Computed values

Compound, Space group, Theory, Result, expt.
Ba6Al4B14O33, "P-1, No. 2", HSE06+D3, length of lattice vector a 6.979 Å; b 13.795 Å; c lattice constant 14.640 Å; unit-cell parameter α 86.53 °; β 89.05 °; lattice angle γ 83.35 °, -
NiLa3, "Pnma, No. 62", optB86b-vdW, length of lattice vector a 7.081 Å; b 10.084 Å; c lattice constant 6.519 Å, -
orthorhombic strontium dihydride, -, DFT-r2SCAN, length of lattice vector a 6.345 Å, "a = 6.361, b = 3.857, c = 7.303 Å (293 K, diffraction, on the paper's own axes)"
B20 PtAl, P213, vdW-DF-cx, length of lattice vector a 4.880 Å, a = 4.866 Å (FeSi type)